Relaxed structures from a DFT study of Ni on Sc's site in Sc2O3 (Ia-3)

They can include metastable forms and reference structures, such as a clean host or a free molecule. Learned potentials proposed many of the starting structures, and made any amorphous part.

A periodic cell (NiO48Sc31, charge +3), relaxed in HSE06 with forces of up to 0.31 eV/Å left:
80
Lattice="0 0 -9.8336 0 9.8336 0 9.8336 0 0" pbc="T T T"
Ni 9.645 0.179 -9.823
Sc 2.449 2.823 -9.792
Sc 2.716 7.563 -9.788
O 8.473 8.723 -8.991
O 1.125 8.984 -8.977
O 3.533 1.3 -8.9
O 6.32 3.638 -8.893
O 1.415 6.258 -8.864
O 8.94 1.374 -8.637
O 5.847 6.329 -8.569
O 6.207 0.964 -8.451
O 0.933 3.571 -8.543
O 3.624 3.989 -8.461
O 8.534 5.94 -8.47
O 3.941 8.46 -8.496
Sc 4.932 2.5 -7.73
Sc 9.791 7.32 -7.744
Sc 7.712 0.025 -7.368
Sc 2.122 4.932 -7.362
Sc 7.024 4.934 -7.379
Sc 2.926 0.089 -7.311
Sc 0.041 2.469 -7.041
Sc 4.922 7.357 -7.002
O 1.306 0.847 -6.367
O 8.557 3.963 -6.353
O 3.618 5.874 -6.289
O 8.904 8.454 -6.256
O 6.212 8.899 -6.313
O 3.995 1.393 -6.202
O 5.87 3.539 -6.221
O 0.927 6.322 -6.211
O 8.483 1.29 -5.896
O 1.392 3.585 -5.879
O 6.305 6.211 -5.871
O 3.511 8.56 -5.824
Sc 0.006 4.874 -4.951
Sc 7.365 7.728 -4.959
Sc 2.469 2.111 -4.903
Sc 7.378 2.799 -4.941
Sc 4.919 4.907 -4.929
Sc 2.465 7.023 -4.886
Sc 0.006 9.832 -4.907
Sc 4.937 9.822 -4.896
O 6.327 1.272 -3.974
O 3.537 3.602 -3.994
O 8.441 6.187 -4.02
O 1.389 8.524 -3.725
O 0.961 1.394 -3.612
O 8.885 3.506 -3.644
O 3.966 6.282 -3.63
O 5.87 8.437 -3.637
O 3.624 0.933 -3.495
O 6.209 3.967 -3.541
O 1.275 5.818 -3.55
O 8.543 8.877 -3.55
Sc 9.734 7.255 -2.92
Sc 4.939 2.464 -2.816
Sc 2.812 4.861 -2.492
Sc 7.71 4.886 -2.487
Sc 7.015 9.785 -2.47
Sc 2.15 0.08 -2.438
Sc 4.936 7.349 -2.153
Sc 9.814 2.486 -2.102
O 1.29 3.943 -1.39
O 6.243 5.866 -1.402
O 3.57 8.836 -1.367
O 8.553 0.866 -1.275
O 5.882 1.379 -1.305
O 3.964 3.484 -1.294
O 8.935 6.339 -1.319
O 8.438 3.628 -0.957
O 3.579 6.144 -0.976
O 6.263 8.541 -0.951
O 1.172 1.25 -0.82
O 0.878 8.573 -0.512
Sc 7.352 7.057 -0.055
Sc 4.926 0.028 -0.012
Sc 7.325 2.126 -0.006
Sc 0.011 4.92 -0.022
Sc 4.956 4.877 -0.022

A periodic cell (NiO48Sc31, charge +2, net moment 5 μB), relaxed in HSE06:
80
Lattice="0 0 -9.8336 0 9.8336 0 9.8336 0 0" pbc="T T T"
Sc 7.401 2.093 -9.818
Sc 2.491 2.893 -9.788
O 8.347 8.661 -9.095
O 3.478 1.286 -8.939
O 6.327 3.627 -8.89
O 1.401 6.21 -8.882
O 8.948 1.321 -8.562
O 5.847 6.306 -8.554
O 0.936 3.558 -8.532
O 3.912 8.462 -8.545
O 1.161 8.923 -8.487
O 6.201 0.952 -8.44
O 3.637 3.978 -8.432
O 8.549 5.947 -8.445
Sc 4.932 2.473 -7.72
Sc 0.068 7.312 -7.671
Sc 2.778 0.011 -7.363
Sc 2.123 4.911 -7.355
Sc 7.019 4.931 -7.369
Sc 7.705 0.058 -7.326
Sc 0.021 2.462 -7.029
Sc 4.895 7.381 -7.032
O 1.287 0.94 -6.272
O 8.546 3.986 -6.325
O 3.622 5.862 -6.294
O 8.875 8.462 -6.293
O 6.197 8.899 -6.305
O 3.962 1.384 -6.235
O 5.856 3.533 -6.219
O 0.952 6.308 -6.196
O 8.445 1.304 -5.866
O 6.292 6.217 -5.866
O 3.512 8.547 -5.86
O 1.389 3.623 -5.849
Sc 4.916 0 -4.917
Sc 9.831 0.001 -4.917
Sc 2.474 2.11 -4.903
Sc 7.353 2.815 -4.936
Sc 4.915 4.917 -4.918
Sc 9.832 4.918 -4.918
Sc 2.48 7.019 -4.897
Sc 7.359 7.727 -4.934
O 6.319 1.287 -3.976
O 3.539 3.619 -3.967
O 8.442 6.214 -3.986
O 1.385 8.532 -3.971
O 8.88 3.527 -3.64
O 3.978 6.301 -3.616
O 5.871 8.451 -3.599
O 8.544 8.894 -3.562
O 3.634 0.936 -3.53
O 0.958 1.373 -3.542
O 6.21 3.974 -3.541
O 1.284 5.849 -3.512
Sc 4.938 2.455 -2.804
Sc 9.813 7.372 -2.805
Sc 2.811 4.906 -2.465
Sc 7.71 4.922 -2.48
Sc 2.127 9.775 -2.509
Sc 7.054 9.826 -2.473
Sc 9.762 2.522 -2.165
Sc 4.899 7.363 -2.114
O 1.283 3.886 -1.392
O 6.196 5.858 -1.404
O 3.631 8.884 -1.394
O 8.672 0.911 -1.348
O 5.918 1.373 -1.29
O 3.984 3.529 -1.282
O 8.894 6.278 -1.303
O 0.882 8.515 -1.273
O 8.432 3.625 -0.951
O 3.506 6.208 -0.944
O 6.354 8.55 -0.898
O 1.485 1.175 -0.74
Ni 0 0.001 -0.001
Sc 4.917 0 0
Sc 0 4.918 -0.002
Sc 4.916 4.917 -0.001
Sc 7.34 6.944 -0.046
Sc 2.43 7.742 -0.019

A periodic cell (NiO48Sc31, charge +2, net moment 3 μB), relaxed in HSE06:
80
Lattice="0 0 -9.8336 0 9.8336 0 9.8336 0 0" pbc="T T T"
Sc 7.418 2.077 -9.815
Sc 2.5 2.898 -9.789
O 8.296 8.633 -9.066
O 3.481 1.287 -8.942
O 6.335 3.624 -8.893
O 1.397 6.22 -8.882
O 8.997 1.265 -8.593
O 5.843 6.301 -8.552
O 0.939 3.56 -8.533
O 3.902 8.462 -8.545
O 1.13 8.956 -8.528
O 6.208 0.953 -8.437
O 3.641 3.983 -8.427
O 8.548 5.943 -8.445
Sc 4.938 2.476 -7.719
Sc 0.06 7.32 -7.681
Sc 2.772 0.021 -7.372
Sc 2.122 4.917 -7.352
Sc 7.021 4.929 -7.368
Sc 7.705 0.045 -7.329
Sc 0.032 2.454 -7.036
Sc 4.89 7.38 -7.033
O 1.291 0.939 -6.266
O 8.552 3.979 -6.326
O 3.62 5.864 -6.292
O 8.875 8.457 -6.29
O 6.195 8.896 -6.303
O 3.963 1.386 -6.238
O 5.857 3.532 -6.218
O 0.947 6.314 -6.2
O 8.449 1.303 -5.882
O 1.39 3.622 -5.852
O 6.291 6.214 -5.867
O 3.503 8.552 -5.862
Sc 0 0.001 -4.918
Sc 4.916 0.001 -4.918
Sc 2.477 2.114 -4.902
Sc 7.357 2.813 -4.939
Sc -0.001 4.917 -4.918
Sc 4.916 4.918 -4.917
Sc 2.474 7.022 -4.897
Sc 7.354 7.721 -4.932
O 6.329 1.284 -3.973
O 3.541 3.621 -3.969
O 8.442 6.212 -3.983
O 1.383 8.532 -3.953
O 8.884 3.521 -3.635
O 3.974 6.303 -3.617
O 5.869 8.449 -3.597
O 8.541 8.896 -3.569
O 3.637 0.938 -3.532
O 0.956 1.378 -3.546
O 6.212 3.97 -3.543
O 1.281 5.857 -3.509
Sc 4.941 2.455 -2.801
Sc 9.799 7.381 -2.8
Sc 2.811 4.906 -2.468
Sc 7.71 4.918 -2.483
Sc 2.127 9.791 -2.506
Sc 7.059 9.813 -2.463
Sc 9.772 2.516 -2.154
Sc 4.894 7.359 -2.117
O 1.284 3.893 -1.39
O 6.19 5.852 -1.408
O 3.624 8.882 -1.398
O 8.701 0.88 -1.307
O 5.931 1.373 -1.29
O 3.99 3.534 -1.282
O 8.894 6.275 -1.302
O 0.836 8.569 -1.242
O 8.434 3.615 -0.954
O 3.496 6.212 -0.942
O 6.35 8.548 -0.892
O 1.536 1.201 -0.77
Sc 4.916 0.001 -0.001
Ni 9.832 0 -0.002
Sc 4.916 4.918 -0.001
Sc 9.832 4.917 -0.001
Sc 7.332 6.936 -0.047
Sc 2.414 7.759 -0.019

A periodic cell (NiO48Sc31, charge +1), relaxed in HSE06:
80
Lattice="0 0 -9.8336 0 9.8336 0 9.8336 0 0" pbc="T T T"
Ni 9.832 0.004 -9.832
Sc 7.394 2.065 -9.816
Sc 2.455 2.807 -9.792
O 8.574 8.619 -9.036
O 3.556 1.304 -8.9
O 6.324 3.62 -8.891
O 1.388 6.251 -8.898
O 9.034 1.259 -8.618
O 5.861 6.326 -8.556
O 1.217 9.041 -8.582
O 0.935 3.559 -8.533
O 8.541 5.92 -8.455
O 3.918 8.456 -8.543
O 6.246 0.936 -8.446
O 3.62 3.977 -8.444
Sc 0.018 7.398 -7.772
Sc 4.937 2.471 -7.726
Sc 2.805 0.043 -7.381
Sc 2.106 4.941 -7.364
Sc 7.028 4.933 -7.379
Sc 7.768 9.816 -7.397
Sc 0.043 2.456 -7.027
Sc 4.9 7.379 -7.03
O 1.301 0.935 -6.278
O 8.554 3.971 -6.326
O 3.62 5.867 -6.299
O 8.896 8.446 -6.251
O 6.213 8.892 -6.325
O 3.974 1.392 -6.213
O 5.865 3.536 -6.212
O 0.941 6.325 -6.213
O 8.455 1.292 -5.915
O 1.392 3.622 -5.858
O 6.297 6.213 -5.866
O 3.509 8.556 -5.863
Sc 4.916 -0.001 -4.917
Sc 9.833 0 -4.919
Sc 2.468 2.108 -4.894
Sc 7.378 2.805 -4.932
Sc 0.001 4.917 -4.917
Sc 4.916 4.917 -4.918
Sc 2.454 7.031 -4.903
Sc 7.364 7.726 -4.94
O 6.324 1.279 -3.972
O 3.536 3.622 -3.969
O 8.442 6.213 -3.974
O 1.378 8.543 -3.92
O 0.934 1.386 -3.585
O 8.891 3.509 -3.621
O 3.966 6.297 -3.623
O 5.857 8.441 -3.623
O 8.53 8.899 -3.557
O 3.62 0.943 -3.511
O 6.21 3.969 -3.537
O 1.277 5.863 -3.509
Sc 4.931 2.456 -2.804
Sc 9.792 7.38 -2.805
Sc 2.804 4.901 -2.456
Sc 7.724 4.894 -2.47
Sc 7.025 9.79 -2.455
Sc 2.064 0.016 -2.44
Sc 9.817 2.438 -2.065
Sc 4.893 7.364 -2.11
O 1.29 3.919 -1.378
O 6.21 5.858 -1.395
O 3.586 8.898 -1.39
O 8.616 0.798 -1.258
O 5.915 1.38 -1.292
O 3.97 3.51 -1.279
O 8.898 6.278 -1.303
O 0.799 8.58 -1.215
O 8.446 3.585 -0.936
O 3.509 6.213 -0.942
O 6.274 8.532 -0.937
O 1.253 1.214 -0.797
Sc 4.915 0.002 -0.002
Sc 4.917 4.918 -0.002
Sc 9.832 4.919 -0.002
Sc 7.377 7.028 -0.046
Sc 2.437 7.771 -0.021

A periodic cell (NiO48Sc31, net moment 3 μB), relaxed in HSE06 with forces of up to 0.13 eV/Å left:
80
Lattice="0 0 -9.8336 0 9.8336 0 9.8336 0 0" pbc="T T T"
Sc 7.398 2.074 -9.83
Sc 2.446 2.804 -9.817
O 8.495 8.566 -8.956
O 3.544 1.296 -8.897
O 6.313 3.619 -8.894
O 1.385 6.227 -8.898
O 8.949 1.338 -8.572
O 0.936 3.545 -8.537
O 8.538 5.876 -8.456
O 5.86 6.312 -8.55
O 3.956 8.451 -8.544
O 1.264 8.947 -8.497
O 6.228 0.94 -8.448
O 3.622 3.979 -8.447
Sc 0.006 7.399 -7.763
Sc 4.922 2.466 -7.734
Sc 2.8 0.014 -7.388
Sc 2.103 4.927 -7.373
Sc 7.022 4.922 -7.381
Sc 7.763 9.822 -7.402
Sc 0.015 2.446 -7.032
Sc 4.91 7.378 -7.028
O 1.296 0.937 -6.291
O 8.544 3.969 -6.315
O 3.623 5.859 -6.303
O 6.213 8.892 -6.316
O 3.977 1.388 -6.214
O 5.862 3.529 -6.211
O 0.938 6.312 -6.217
O 8.895 8.445 -6.229
O 8.447 1.293 -5.881
O 1.387 3.623 -5.86
O 6.301 6.211 -5.863
O 3.52 8.548 -5.865
Sc 4.915 -0.001 -4.919
Sc 9.832 0 -4.92
Sc 2.461 2.102 -4.913
Sc 7.378 2.81 -4.918
Sc 4.916 4.916 -4.919
Sc 9.831 4.917 -4.92
Sc 2.452 7.025 -4.919
Sc 7.37 7.729 -4.927
O 6.31 1.285 -3.975
O 3.529 3.622 -3.975
O 8.444 6.21 -3.977
O 1.382 8.541 -3.958
O 0.937 1.387 -3.608
O 8.895 3.521 -3.622
O 3.97 6.303 -3.629
O 5.855 8.445 -3.625
O 3.618 0.942 -3.521
O 6.208 3.974 -3.535
O 1.288 5.862 -3.525
O 8.536 8.894 -3.547
Sc 4.923 2.457 -2.811
Sc 9.817 7.385 -2.806
Sc 2.811 4.913 -2.456
Sc 7.727 4.905 -2.466
Sc 7.031 9.82 -2.451
Sc 2.07 0.008 -2.435
Sc 9.823 2.434 -2.075
Sc 4.908 7.366 -2.107
O 1.294 3.956 -1.385
O 6.21 5.855 -1.391
O 3.605 8.894 -1.389
O 8.567 0.885 -1.342
O 5.875 1.381 -1.295
O 3.97 3.519 -1.29
O 8.894 6.288 -1.301
O 0.88 8.496 -1.266
O 1.337 1.267 -0.883
O 8.447 3.607 -0.939
O 3.519 6.214 -0.942
O 6.286 8.536 -0.943
Ni -0.001 0 -0.002
Sc 4.916 0 -0.001
Sc 0 4.917 -0.003
Sc 4.915 4.915 -0.004
Sc 7.384 7.03 -0.02
Sc 2.432 7.759 -0.01

A periodic cell (NiO48Sc31, charge -3), relaxed in HSE06:
80
Lattice="0 0 -9.8336 0 9.8336 0 9.8336 0 0" pbc="T T T"
Sc 2.364 2.772 -9.764
Sc 4.901 4.892 -9.83
Sc 9.82 4.931 -9.829
Sc 7.376 7.024 -9.801
Sc 2.412 7.746 -9.812
Sc 4.93 9.83 -9.828
Ni 0.344 1.152 -9.623
O 3.57 1.289 -8.877
O 6.293 3.606 -8.897
O 1.375 6.202 -8.915
O 8.256 8.417 -8.705
O 6.204 0.933 -8.451
O 8.774 1.48 -8.462
O 0.903 3.675 -8.455
O 8.522 5.795 -8.454
O 5.836 6.27 -8.526
O 4.041 8.459 -8.533
O 3.614 3.965 -8.422
O 1.391 8.723 -8.28
Sc 9.807 7.424 -7.752
Sc 4.925 2.44 -7.736
Sc 7.021 4.888 -7.385
Sc 2.088 4.952 -7.377
Sc 2.779 9.827 -7.412
Sc 7.736 9.818 -7.404
Sc 0.04 2.429 -7.044
Sc 4.933 7.388 -7.02
O 1.306 0.936 -6.272
O 8.535 3.973 -6.287
O 3.64 5.861 -6.298
O 6.213 8.891 -6.287
O 3.987 1.394 -6.199
O 5.858 3.521 -6.197
O 0.929 6.29 -6.208
O 8.902 8.446 -6.163
O 6.313 6.199 -5.85
O 8.462 1.295 -5.814
O 1.408 3.621 -5.832
O 3.548 8.529 -5.848
Sc 9.827 0.002 -4.903
Sc 2.455 2.086 -4.904
Sc 7.402 2.803 -4.899
Sc 0.001 4.898 -4.918
Sc 4.919 4.911 -4.909
Sc 2.448 7.007 -4.936
Sc 7.389 7.73 -4.907
Sc 4.916 9.828 -4.927
O 1.372 8.514 -4.061
O 6.286 1.293 -3.99
O 3.529 3.621 -3.967
O 8.441 6.191 -3.992
O 0.943 1.369 -3.647
O 8.9 3.54 -3.618
O 3.978 6.3 -3.616
O 5.848 8.424 -3.637
O 3.633 0.915 -3.548
O 6.204 3.972 -3.522
O 1.301 5.826 -3.544
O 8.539 8.873 -3.515
Sc 4.893 2.442 -2.803
Sc 0.025 7.37 -2.804
Sc 7.024 0.011 -2.455
Sc 2.12 9.743 -2.459
Sc 2.813 4.917 -2.42
Sc 7.732 4.921 -2.45
Sc 0.028 2.412 -2.071
Sc 4.927 7.371 -2.086
O 8.421 1.101 -1.59
O 6.192 5.838 -1.388
O 1.144 8.231 -1.43
O 3.688 8.887 -1.388
O 5.805 1.377 -1.296
O 3.985 3.538 -1.296
O 1.298 4.008 -1.349
O 8.873 6.325 -1.294
O 1.62 1.28 -1.116
O 8.409 3.687 -0.942
O 3.546 6.2 -0.921
O 6.324 8.534 -0.95
Sc 7.423 2.089 -0.053

A periodic cell (NiO48Sc31, charge +3, net moment 2 μB), relaxed in DD-RSH-CAM:
80
Lattice="0 0 -9.8336 0 9.8336 0 9.8336 0 0" pbc="T T T"
Sc 7.39 2.079 -9.812
Sc 2.432 2.789 -9.774
O 8.539 8.594 -8.978
O 3.534 1.283 -8.901
O 1.397 6.236 -8.911
O 6.317 3.635 -8.793
O 8.964 1.294 -8.581
O 5.88 6.337 -8.578
O 3.924 8.444 -8.55
O 6.226 0.927 -8.462
O 0.923 3.554 -8.525
O 3.612 3.97 -8.458
O 8.562 5.929 -8.48
O 1.253 8.979 -8.545
Sc 4.886 2.406 -7.822
Sc 0.028 7.416 -7.769
Sc 7.124 5.026 -7.472
Sc 2.798 0.034 -7.38
Sc 2.104 4.928 -7.378
Sc 7.742 9.81 -7.376
Sc 4.896 7.376 -7.052
Sc 0.027 2.449 -7.021
O 1.318 0.954 -6.278
O 8.458 3.954 -6.295
O 3.615 5.865 -6.279
O 6.208 8.851 -6.304
O 4.006 1.44 -6.209
O 0.919 6.314 -6.236
O 8.891 8.444 -6.245
O 5.763 3.317 -6.124
O 8.469 1.281 -5.892
O 1.357 3.627 -5.862
O 6.294 6.12 -5.893
O 3.508 8.571 -5.886
Sc 2.366 7.088 -5.002
Sc 4.915 0 -4.919
Sc 9.832 0 -4.919
Sc 2.452 2.132 -4.901
Sc 4.915 4.917 -4.919
Sc 9.832 4.917 -4.92
Sc 7.379 7.7 -4.939
Sc 7.465 2.746 -4.836
O 6.323 1.262 -3.953
O 8.474 6.206 -3.976
O 3.537 3.713 -3.945
O 1.362 8.552 -3.946
O 4.069 6.516 -3.715
O 0.941 1.39 -3.593
O 8.913 3.519 -3.602
O 6.216 3.968 -3.56
O 5.826 8.392 -3.63
O 8.512 8.879 -3.561
O 3.623 0.983 -3.534
O 1.372 5.879 -3.545
Sc 4.935 2.457 -2.786
Sc 9.804 7.384 -2.819
Sc 2.09 0.023 -2.462
Sc 7.726 4.905 -2.461
Sc 7.032 9.799 -2.458
Sc 2.708 4.808 -2.367
Sc 9.803 2.416 -2.069
Sc 4.945 7.428 -2.017
O 1.269 3.904 -1.359
O 6.219 5.864 -1.38
O 3.605 8.906 -1.377
O 8.577 0.854 -1.294
O 5.907 1.389 -1.288
O 3.951 3.496 -1.261
O 8.908 6.278 -1.314
O 0.867 8.539 -1.257
O 3.515 6.198 -1.045
O 1.292 1.239 -0.86
O 8.434 3.597 -0.928
O 6.297 8.549 -0.937
Sc 7.399 7.043 -0.065
Sc 4.916 0 -0.003
Ni 9.832 0 -0.002
Sc 4.916 4.916 -0.003
Sc 9.833 4.916 -0.002
Sc 2.442 7.754 -0.027

A periodic cell (NiO48Sc31, charge +1), relaxed in DD-RSH-CAM:
80
Lattice="0 0 -9.8336 0 9.8336 0 9.8336 0 0" pbc="T T T"
Sc 7.399 2.062 -9.821
Sc 2.454 2.806 -9.792
O 8.588 8.624 -9.046
O 3.559 1.305 -8.896
O 6.321 3.617 -8.893
O 1.379 6.256 -8.897
O 9.045 1.246 -8.625
O 5.864 6.32 -8.554
O 1.209 9.049 -8.591
O 6.255 0.938 -8.454
O 0.937 3.56 -8.529
O 8.54 5.921 -8.461
O 3.915 8.463 -8.541
O 3.617 3.974 -8.446
Sc 0.014 7.401 -7.771
Sc 4.94 2.471 -7.728
Sc 2.806 0.044 -7.378
Sc 2.106 4.941 -7.366
Sc 7.031 4.931 -7.38
Sc 7.772 9.821 -7.399
Sc 0.041 2.455 -7.027
Sc 4.899 7.379 -7.031
O 1.304 0.938 -6.274
O 8.552 3.97 -6.319
O 3.617 5.867 -6.293
O 8.893 8.453 -6.255
O 6.217 8.891 -6.321
O 3.973 1.391 -6.217
O 5.867 3.542 -6.216
O 0.94 6.32 -6.219
O 8.459 1.294 -5.917
O 1.387 3.619 -5.861
O 6.291 6.215 -5.871
O 3.514 8.553 -5.864
Sc 0.001 0 -4.919
Sc 4.915 0.002 -4.919
Sc 2.468 2.108 -4.895
Sc 7.378 2.806 -4.932
Sc -0.001 4.918 -4.917
Sc 4.917 4.918 -4.916
Sc 2.452 7.031 -4.905
Sc 7.363 7.723 -4.939
O 6.319 1.282 -3.969
O 3.539 3.619 -3.967
O 8.445 6.215 -3.974
O 1.373 8.54 -3.914
O 0.937 1.381 -3.58
O 8.89 3.513 -3.615
O 3.963 6.296 -3.62
O 5.858 8.447 -3.622
O 8.527 8.898 -3.564
O 3.615 0.944 -3.513
O 6.215 3.966 -3.54
O 1.281 5.865 -3.514
Sc 4.931 2.457 -2.804
Sc 9.788 7.38 -2.809
Sc 2.805 4.902 -2.456
Sc 7.724 4.897 -2.47
Sc 7.026 9.789 -2.455
Sc 2.062 0.016 -2.436
Sc 9.82 2.435 -2.062
Sc 4.894 7.364 -2.111
O 1.294 3.917 -1.373
O 6.214 5.861 -1.387
O 3.578 8.895 -1.381
O 5.919 1.373 -1.296
O 3.967 3.515 -1.281
O 8.898 6.273 -1.305
O 8.622 0.789 -1.248
O 0.787 8.589 -1.211
O 8.453 3.58 -0.94
O 3.511 6.22 -0.943
O 6.27 8.529 -0.937
O 1.244 1.21 -0.789
Sc 4.916 0.003 -0.002
Ni 9.832 -0.001 -0.002
Sc -0.001 4.916 0
Sc 4.915 4.917 -0.001
Sc 7.379 7.028 -0.045
Sc 2.434 7.774 -0.012

A periodic cell (NiO48Sc31, charge +1), relaxed in DD-RSH-CAM with forces of up to 0.23 eV/Å left:
80
Lattice="0 0 -9.8336 0 9.8336 0 9.8336 0 0" pbc="T T T"
Sc 4.916 0.008 -9.823
Sc 4.91 4.894 -9.826
Sc 2.51 7.682 -9.804
O 8.586 8.598 -8.97
O 3.535 1.29 -8.884
O 6.299 3.619 -8.891
O 1.395 6.201 -8.868
O 1.153 8.871 -8.58
O 6.218 0.923 -8.451
O 8.861 1.43 -8.517
O 0.947 3.539 -8.538
O 8.524 5.898 -8.46
O 5.85 6.311 -8.55
O 3.9 8.447 -8.513
O 3.63 3.969 -8.445
Sc 4.926 2.46 -7.731
Sc 0.007 7.316 -7.701
Sc 2.804 0.045 -7.357
Sc 2.124 4.906 -7.369
Sc 7.015 4.914 -7.375
Sc 7.762 0.072 -7.338
Sc 0.001 2.462 -7.039
Sc 4.906 7.375 -7.013
O 1.287 0.915 -6.306
O 8.537 3.973 -6.31
O 3.62 5.869 -6.285
O 6.213 8.9 -6.305
O 3.961 1.373 -6.223
O 5.859 3.532 -6.209
O 0.95 6.304 -6.196
O 8.889 8.463 -6.235
O 1.386 3.618 -5.868
O 6.289 6.215 -5.869
O 8.461 1.293 -5.838
O 3.509 8.552 -5.845
Sc 0.003 0.002 -4.891
Sc 2.461 2.124 -4.929
Sc 7.373 2.811 -4.91
Sc 0.004 4.891 -4.926
Sc 4.913 4.915 -4.916
Sc 2.466 7.022 -4.888
Sc 7.356 7.735 -4.935
Sc 4.926 9.832 -4.916
O 6.303 1.292 -3.97
O 3.535 3.622 -3.973
O 8.437 6.195 -3.997
O 1.389 8.532 -3.835
O 0.956 1.397 -3.643
O 8.89 3.53 -3.626
O 3.97 6.297 -3.612
O 5.852 8.454 -3.614
O 8.532 8.87 -3.552
O 3.632 0.962 -3.536
O 6.211 3.973 -3.535
O 1.282 5.843 -3.543
Sc 9.761 7.305 -2.867
Sc 4.929 2.465 -2.804
Sc 2.16 0.106 -2.462
Sc 2.807 4.907 -2.456
Sc 7.728 4.883 -2.47
Sc 7.04 0.006 -2.446
Sc -0.001 2.453 -2.099
Sc 4.908 7.375 -2.112
O 8.537 0.974 -1.407
O 1.295 3.992 -1.371
O 6.218 5.854 -1.384
O 3.596 8.875 -1.371
O 5.844 1.357 -1.29
O 3.971 3.529 -1.294
O 8.889 6.291 -1.312
O 0.934 8.398 -1.294
O 1.411 1.318 -0.98
O 8.457 3.633 -0.938
O 3.541 6.203 -0.937
O 6.314 8.527 -0.902
Sc 7.347 6.958 -0.065
Ni 9.832 0.155 -0.036
Sc 7.395 2.097 -0.001
Sc 2.448 2.805 0
Sc 0.013 4.902 -0.002

A periodic cell (NiO48Sc31, net moment 1 μB), relaxed in DD-RSH-CAM:
80
Lattice="0 0 -9.8336 0 9.8336 0 9.8336 0 0" pbc="T T T"
Sc 2.444 2.8 -9.809
Sc 2.449 7.757 -9.8
O 8.544 8.585 -8.976
O 3.547 1.296 -8.893
O 6.301 3.618 -8.898
O 1.39 6.202 -8.9
O 8.975 1.3 -8.61
O 6.245 0.943 -8.467
O 0.939 3.542 -8.532
O 3.618 3.966 -8.451
O 8.538 5.896 -8.465
O 5.868 6.306 -8.547
O 3.993 8.456 -8.537
O 1.345 8.857 -8.402
Sc 4.931 2.459 -7.731
Sc 0.044 7.395 -7.749
Sc 2.108 4.92 -7.369
Sc 7.029 4.922 -7.392
Sc 2.812 9.829 -7.374
Sc 7.766 9.826 -7.411
Sc 0.03 2.45 -7.031
Sc 4.921 7.377 -7.024
O 1.301 0.945 -6.276
O 8.547 3.971 -6.317
O 3.622 5.86 -6.298
O 6.222 8.892 -6.318
O 3.981 1.389 -6.205
O 5.864 3.541 -6.219
O 0.951 6.299 -6.208
O 8.895 8.455 -6.241
O 8.46 1.297 -5.905
O 1.382 3.614 -5.86
O 6.3 6.21 -5.867
O 3.535 8.536 -5.851
Sc -0.001 -0.001 -4.919
Sc 4.916 0 -4.919
Sc 2.464 2.1 -4.902
Sc 7.373 2.809 -4.934
Sc 0 4.916 -4.919
Sc 4.916 4.917 -4.92
Sc 2.458 7.022 -4.906
Sc 7.367 7.734 -4.936
O 6.297 1.297 -3.987
O 3.533 3.624 -3.971
O 8.45 6.219 -3.979
O 1.373 8.535 -3.934
O 0.935 1.379 -3.599
O 8.879 3.534 -3.631
O 3.967 6.292 -3.618
O 5.849 8.444 -3.633
O 8.529 8.889 -3.562
O 3.609 0.94 -3.521
O 6.209 3.973 -3.541
O 1.284 5.863 -3.521
Sc 4.909 2.455 -2.814
Sc 9.8 7.385 -2.809
Sc 7.019 0.004 -2.464
Sc 7.724 4.914 -2.469
Sc 2.064 0.008 -2.428
Sc 2.801 4.909 -2.447
Sc 9.788 2.438 -2.09
Sc 4.901 7.375 -2.106
O 8.486 0.977 -1.437
O 1.293 3.938 -1.372
O 6.213 5.866 -1.389
O 3.584 8.89 -1.372
O 5.838 1.377 -1.301
O 3.965 3.529 -1.291
O 8.893 6.292 -1.307
O 0.857 8.532 -1.229
O 1.286 1.247 -0.862
O 8.441 3.63 -0.94
O 3.529 6.214 -0.941
O 6.285 8.537 -0.944
Sc 4.915 -0.001 -0.003
Sc 7.383 2.075 -0.037
Sc 4.916 4.918 -0.001
Sc 9.831 4.917 -0.002
Sc 7.387 7.031 -0.03
Ni 9.832 9.832 -0.003
